Computed values

At the PBE0@PBE level, ordered Mg₀.₇₅Zn₀.₂₅Te in P4̄3m ((111) in-plane biaxial strain of +1%) shows a calculated smallest valence-to-conduction band gap at the same k-point of 3.172 eV. According to PBE+D3, AgIn in P4mm (started as Cmm2) (remark: doubtful: it includes the strain energy of another functional's geometry) has a total-energy difference E − E_P4mm of -0.08 meV atom⁻¹. According to LDA, Al2AsSb in R3m (+4.5% shear strain between [1-100] and [0001]) has a ⟨dNN⟩ of 2.499 Å, a minimum first-shell distance around Al of 2.450 Å and a maximum first-shell bond length around aluminum of 2.646 Å. At the rigid-ion Morse (force field) level, ilmenite-type magnesium metasilicate ((0001) in-plane biaxial strain of +1.5%) (remark: without LO-TO splitting) shows a highest-frequency Γ mode without LO–TO splitting of 904 cm^-1. Experiment gives unstrained MgSiO3 (R-3) a highest zone-centre phonon of 802 cm⁻¹ (powder, 293 K, Raman spectroscopy).